Formula  Symmetry  Case  Functional  Remark  Volume per atom [Å³/atom]  measured
TiS₃  Cmcm, No. 63  -0.75% (010) biaxial strain  LDA  -  17.3  unstrained TiS3 (P21/m): volume = 18.12 Å³/atom (293 K, diffraction)
AlPS₄  I4̄, No. 82  +1.5% (001) biaxial strain  PBEsol  -  22.2  unstrained AlPS4 (P222): volume = 23.99 Å³/atom (diffraction)
SnPb₄S₅  R3̄m, No. 166  -  HSE06  -  26.2  -
Bi2InO4F  C2/m  -  SevenNet-0 (machine-learned potential)  -  14.5  -
NaLi2PBr6  R-3  -  LDA  -  23.9  -
Hg₃MgS₂Te₂  R3m, No. 160  -2% (0001) biaxial strain  HSE06  -  29.3  -
Cu₄PdSr  F4̄3m, No. 216  -  WC  -  14.8  -
NaLi2ScP2  P-3m1  -  PBEsol  -  16.4  -
Bi₂Sr₂O₇  Imma, No. 74  +1% (010) biaxial strain  PBEsol  -  15.2  -
Al₄N₃As  Pmm2, No. 25  -  PBEsol  -  12.6  -
In2GaAlP4  P3m1  at 8 GPa  PET-MAD-S 1.6 (machine-learned potential)  -  21.0  -
CuPt₃  I4/mmm, No. 139  -  EAM (force field)  -  13.9  -
Mg₄CsP₂As  P4/mmm, No. 123  -  PET-MAD-S 1.6 (machine-learned potential)  -  25.9  -
Ru₆Hf₂C  Fm3̄m, No. 225  -  r2SCAN  -  14.0  -
PtSnS₂Te₂  P2/m, No. 10  ε_[100] = -2.4%, uniaxial  r2SCAN+rVV10+SOC  -  25.5  -
K3Ag3P2  R-3m  -  PBEsol  -  25.6  -
SnCdLi₂S₄  I4̄2m, No. 121  +3% (001) biaxial strain  r2SCAN  -  23.0  unstrained SnCdLi2S4 (Pmn21): volume = 22.48 Å³/atom (296 K, diffraction)
W3Ta8Mo  Immm  at 16 GPa  r2SCAN+SOC  -  16.1  -
InAu₃  I4/mmm, No. 139  -  HSE06  -  18.4  InAu3 (Pmmn): volume = 17.98 Å³/atom (diffraction)
InBSb₂  P4̄m2, No. 115  ε_[001] = +0.8%, uniaxial  TM  -  25.2  -
GaV₄C₂P  P6̄m2, No. 187  -  optB88-vdW  -  11.6  -
SnZn₂SiAs₄  I4̄, No. 82  -  HSE06  -  23.5  -
MoReS₃Te  P3m1, No. 156  1.5 GPa  rVV10  -  19.4  -
Ca₂Si  Fm3̄m, No. 225  -  PET-OMAD-S (machine-learned potential)  -  29.6  -
ZnBr₃  C2, No. 5  -  WC  -  32.7  -
VMgGe  P4/nmm, No. 129  4 GPa  HSE06  -  15.9  -
IrHf  P4/mmm, No. 123  -  PBEsol+SOC  -  16.9  -
AlRu₃Mo₂  P4/mmm, No. 123  -  PBEsol  -  14.0  -
CuNiTe  F4̄3m, No. 216  -  PBEsol  -  16.1  -
Sr2MnO4  I4/mmm  -1.2% biaxial strain in the (100) plane  r2SCAN  not the ground state  12.6  unstrained Sr2MnO4 (I4/mmm): volume = 12.80 Å³/atom (diffraction)
PtWTaTi  F4̄3m, No. 216  -  r2SCAN  -  16.1  -
Al₄InP₃As₂  R3m, No. 160  1.5 GPa  HSE06  -  22.1  -